Simulation summary

Within DFT-r2SCAN, TiNb4C4 (I4/m, No. 87) (uniaxial [110] strain of -1%) is found to have a volume of 12.2 Å³/atom.
Within LC-ωPBE, SrSiTaVO8 (P3, No. 143) is found to have a computed band gap of 10.10 eV.
Within AM05+SOC, antiperovskite tetracobalt nitride (uniaxial [001] strain of -2%) is found to have a density of states within about 0.2 eV of the Fermi level of 1.349 states/eV per atom, a largest spin moment on one atom of 1.889 μB and a largest orbital moment on one atom, in size of 0.144 μB. As measured, Co4N (Pm-3m) has an ordered moment of 1.75 μB (film, for Co, 17 K, polarised neutron reflectivity at 0.5 T).
AgLuTe2 (R-3m) was studied in TASK, where its hole mass (harmonic mean over directions) equals 0.272 m_e.
Within SevenNet-l3i5 (machine-learned potential), Hf6PtAl2 (P-62m, No. 189) is found to have a volume of 20.4 Å³/atom.
Within PET-OMat-S (machine-learned potential), Ca2MgRh2 (Immm, No. 71) is found to have a formation energy of -0.40 eV/atom.
Lu3GaO (Pm-3m, No. 221) was studied in sX-LDA, where its computed band gap equals 0.00 eV.
Within DFT-r2SCAN, ScAgZnAl (F-43m, No. 216) is found to have a density of 6.025 g/cm³, a mean distance to the nearest neighbour of 2.800 Å, a lattice constant a of 6.466 Å and a mean distance from the Ag site to its 8 nearest neighbours of 2.800 Å.
CdTiO3 (Pnma) (+1.6% uniaxial strain along [001]) was studied in DFT-r2SCAN, where its electron effective mass equals 0.88 m_e.
Within EAM (force field), ZrAuAl (Imma, No. 74) (remark: without LO-TO splitting) is found to have a highest zone-center phonon of 345 cm-1.
Within PBEsol+DMFT, Ag5Mn2Sb (I4mm) is found to have a largest lasting moment of a d shell in the paramagnet of 3.849 μB and a largest instantaneous moment of a d shell of 3.922 μB.
SrPb2Br6 (R-3m, No. 166) was studied in DFT-HSE06, where its computed smallest direct gap equals 3.535 eV and its hole mass (harmonic mean over directions) equals 1.730 m_e.
Within DFT-r2SCAN, PdTe5 (C2/m, No. 12) (-1% (001) biaxial strain) is found to have a reflectance at 589 nm of 64.21 %, a refractive index at 589 nm of 3.335, an extinction coefficient at 589 nm of 4.299, a refractive index at 193 nm of 1.534 and an extinction coefficient at 193 nm of 1.463.
Mn2Au3Al (P4mm, No. 99) was studied in DFT (LDA) (remark: doubtful: it includes the strain energy of another functional's geometry), where its formation energy equals 0.05 eV/atom.
ZrPt2Mg (P42/mmc) was studied in DFT-r2SCAN, where its density of states within about 0.4 eV of the Fermi level equals 0.573 states/eV per atom.
Within SevenNet-l3i5 (machine-learned potential), BaMgO2 (P4/nmm, No. 129) is found to have a lowest optical phonon at the zone centre (negative if imaginary) of 76.37 cm⁻¹.
Within rigid-ion Morse (force field), Ruddlesden-Popper strontium orthotitanate (I4/mmm, No. 139) is found to have a volume of 13.8 Å³/atom. In experiments on it, the volume is 13.58 Å³/atom (diffraction).
Zr2Ru3PdSi2Ge (Amm2, No. 38) was studied in PET-OMat-S (machine-learned potential), where its lowest optical phonon at the zone centre (negative if imaginary) equals 86.41 cm⁻¹.
Within DFT-r2SCAN, CuGe4Se3Te2 (I4mm) (at 1 GPa) is found to have a density of states within about 0.2 eV of the Fermi level of 0.372 states/eV per atom.
D1a MoNi4 (-2% (110) biaxial strain) was studied in DFT-r2SCAN, where its density of states within about 0.2 eV of the Fermi level equals 0.924 states/eV per atom, its energy relative to the unstrained cell equals 10.77 meV/atom and its mean in-plane stress, positive in tension equals -7.723 GPa.
GeO2 (P21/c) (on the lattice of TiO2) was studied in GW (G₀W₀@r2SCAN), where its computed smallest direct gap equals 3.411 eV. In the lab, unstrained GeO2 (rutile, P42/mnm) shows a band gap of 4.68 eV.
In2Ga4AsPSb4 (Cm, No. 8) was studied in SCAN+rVV10 (remark: doubtful: it includes the strain energy of another functional's geometry), where its formation energy equals -0.12 eV/atom.
BaMgCo5P2 (P4/mmm) was studied in optPBE-vdW (remark: doubtful: it includes the strain energy of another functional's geometry), where its formation energy equals -0.36 eV/atom.
ordered CdS0.25Se0.5Te0.25 (P4/mmm, No. 123) (under 1.5 GPa) was studied in DFT-PBEsol, where its computed band gap equals 0.00 eV.
InBP2 (P-4m2, No. 115) was studied in MACE-MPA-0 (machine-learned potential), where its shear modulus (Hill average) equals 22.87 GPa, its Young's modulus (Hill average) equals 62.69 GPa, its elastic constant C11 equals 121.7 GPa, its elastic constant C12 equals 32.67 GPa, its elastic constant C13 equals 75.90 GPa and its elastic constant C33 equals 143.5 GPa.
Within rVV10, C12H8N2Se4 (P-1) is found to have a lowest optical phonon at the zone centre (negative if imaginary) of 26.67 cm⁻¹.
Mn2TiS4 (Cm, No. 8) was studied in PET-OMat-S (machine-learned potential) (remark: without LO-TO splitting), where its highest zone-center phonon equals 393 cm-1.
Pd5Cu3 (I4mm) (on the lattice of Ag5Cu3) was studied in DFT-r2SCAN, where its computed band gap equals 0.00 eV.
Within r2SCAN+rVV10, HRhS2 (Pmn2_1, No. 31) (+1.6% (010) biaxial strain) is found to have a computed band gap of 0.51 eV.
Within rVV10, CAsF5N2OSe2 (P21/c) (remark: doubtful) is found to have a hole mass (harmonic mean over directions) of 5.056 m_e.
Within r2SCAN+D3(BJ), C8H4N2 (P2_1/c, No. 14) (under 1.5 GPa) is found to have a volume of 10.0 Å³/atom. In experiments on C8H4N2 (P21/c) at ambient pressure, the volume is 11.77 Å³/atom (293 K, diffraction).
ordered Cd0.375Hg0.25Zn0.375S (P3m1, No. 156) (-1.5% [0001] uniaxial strain, lateral dimensions fixed) was studied in DFT-HSE06, where its computed band gap equals 1.68 eV.